DFT results

Kr (krypton) (space group R-3m) / HSE06+D3 / calculated smallest direct gap 8.647 eV / median energy of the optical transitions 14.32 eV / energy relative to the hcp structure -0.09 meV/atom [observed: Kr (solid, Fm-3m): band gap = 11.7 eV (from Wannier series limit, n=2 and 3 lines, optical exciton series)]
C6H6N4O2 (space group P-1), (100) in-plane biaxial strain of +2%, no out-of-plane cell relaxation / r2SCAN+D3(BJ) / calculated smallest direct gap 2.808 eV
PbB2S4 (space group I422) / TASK / calculated smallest direct gap 3.738 eV
B6P2AsSb3 (space group P3m1) / r2SCAN / calculated smallest direct gap 0.618 eV
Li2MgSiS4 (space group I-4) / HSE06 / calculated smallest direct gap 4.726 eV
delta-gallium(II) selenide (space group P6_3mc) / HSE06+D3 / calculated smallest direct gap 1.914 eV [observed: GaSe (P63mc): band gap = 3.0 eV (film, 2 layers, 77 K, scanning tunnelling spectroscopy)]
LuHI2 (space group P6_3/mmc) / r2SCAN-L / calculated smallest direct gap 3.443 eV
Cu2CdSiSe2Te2 (space group C2) / LAK / calculated smallest direct gap 0.954 eV